DFT (PBEsol) gives Ga$_{3}$In$_{2}$N$_{6}$Y (space group P3m1, no. 156) (-1.5% biaxial strain in the (0001) plane) a strain component in the direction normal to (0001) of 1.008 %.
DFT (PBE) predicts that La$_{2}$O$_{6}$ScTi (space group P4/mmm, no. 123) (at 4 GPa) has a lattice constant a of 3.990 angstrom, a c-axis length of 7.967 angstrom, a volumetric mass density of 6.110 g/cm3, an average nearest-neighbour interatomic distance of 2.141 angstrom, a d$_{min}$(O–first shell) of 1.936 angstrom and a longest O–neighbour distance in the first coordination sphere of 2.047 angstrom.
PET-MAD-S 1.6 (machine-learned potential) gives Mg (space group Fm$\bar{3}$m, no. 225) a bulk modulus K of 38 GPa. As measured, Mg (P63/mmc) has a bulk modulus of 34 GPa (polycrystal, 293 K).
rSCAN gives Cl$_{6}$NaRb$_{2}$Sb (space group Fm$\bar{3}$m, no. 225) an orientationally averaged effective hole mass (harmonic average) of 2.191 m₀.
SevenNet-0 (machine-learned potential) gives MgZn5S3Se3 (space group P3m1) a Voigt–Reuss–Hill shear modulus of 24.31 GPa, a VRH Young's modulus of 64.16 GPa, a C$_{11}$ of 93.27 GPa, a C$_{12}$ of 46.38 GPa, a C$_{13}$ of 37.60 GPa and a C$_{33}$ of 104.4 GPa.
MACE-MPA-0 (machine-learned potential) gives NbO$_{8}$Tl$_{6}$V (space group Amm2, no. 38) (remark: doubtful: it relaxed to a cell whose proportions differ from the given one's by over 8%) a volume of 24.9 Å³ per atom.
DFT (r2SCAN) gives RuGa (space group Pnma) a volume of 14.7 Å³ per atom. In the lab, RuGa (Pm-3m) shows a volume of 13.64 Å³/atom (diffraction).
MACE-MPA-0 (machine-learned potential) gives Cd$_{3}$PSb (space group P3m1, no. 156) (at 2 GPa) a volume of 24.0 Å³ per atom.
DFT (PBE) predicts that B₃CVY (space group No. 55) has a lattice constant a of 5.830 angstrom, a b lattice parameter of 11.06 angstrom and a c-axis length of 3.588 angstrom.
GFN1-xTB (tight binding) gives body-centered cubic W a bulk modulus K of 285 GPa. When it is measured, the bulk modulus is 323 GPa.
DFT (PBE) predicts that Sc2AlN3 (space group C2/m) has a volume of 10.6 Å³ per atom.
SevenNet-l3i5 (machine-learned potential) gives OSn (space group Pmn2$_{1}$, no. 31) (remark: doubtful: it includes the strain energy of another functional's geometry) an energy per atom referenced to the P4/nmm structure of 90.05 meV per atom.
DFT (PBEsol) gives CuInO$_{8}$W$_{2}$ (space group P2, no. 3) (-2% uniaxial strain along [001]) a lattice constant a of 4.819 angstrom, a b lattice parameter of 5.836 angstrom, a c-axis length of 4.886 angstrom, a volumetric mass density of 8.146 g/cm3, an average nearest-neighbour interatomic distance of 1.893 angstrom and a d$_{min}$(Cu–first shell) of 2.045 angstrom.
revPBE+D3(BJ) predicts that Se (space group Pbam, no. 55) has a volume of 21.5 Å³ per atom. As measured, Se (P21/c) has a volume of 28.47 Å³/atom (173 K, diffraction).
DFT (PBE) predicts that Fe3Si3P (space group Pnma) has a lattice constant a of 18.02 angstrom, a b lattice parameter of 3.348 angstrom and a c-axis length of 5.634 angstrom.
CHGNet 0.3.0 (machine-learned potential) gives GaI$_{3}$O$_{9}$ (space group P6$_{3}$, no. 173) (+2.4% biaxial strain in the (0001) plane) an energy relative to the unstrained structure of 2.517 meV per atom and a mean in-plane stress (negative in compression) of 1.053 GPa.
DFT (PBE) gives C$_{5}$Hf$_{3}$W$_{3}$ (space group Cm, no. 8) (+0.5% biaxial strain in the (001) plane) a DOS within ~0.4 eV of E$_{F}$ of 0.363 states/eV per atom.
EAM (force field) gives AlCoMoTi (space group Pmmm, no. 47) (+3% biaxial strain in the (010) plane, other dimensions held) (remark: doubtful: it relaxed to a cell whose proportions differ from the given one's by over 8%) a lowest zone-center optical phonon frequency (negative if imaginary) of 65.89 cm^-1.
MACE-MPA-0 (machine-learned potential) gives AgPt (space group P3m1) a formation energy per atom of -0.01 eV/atom.
DFT (r2SCAN) gives AlNa$_{3}$P$_{2}$ (space group C2/c, no. 15) (-3% biaxial strain in the (001) plane) a volume of 21.3 Å³ per atom. When unstrained AlNa3P2 (Ibam) is measured, the volume is 22.63 Å³/atom (diffraction).
AM05 predicts that PbPtTh (space group P$\bar{6}$2m, no. 189) has a calculated energy gap of 0.00 eV.
DFT (PBEsol) predicts that C$_{5}$PtSi$_{5}$Sn (space group P3m1, no. 156) (+1.6% uniaxial strain along [1-100]) has a volume of 12.4 Å³ per atom.
DFT (r2SCAN) predicts that C$_{2}$Ge$_{2}$PbSi$_{3}$ (space group Cmm2, no. 35) has a formation energy per atom of 0.45 eV/atom.
DFT (r2SCAN) predicts that Ca6P3Br2Cl (space group P31m) has a calculated lowest direct bandgap of 2.515 eV.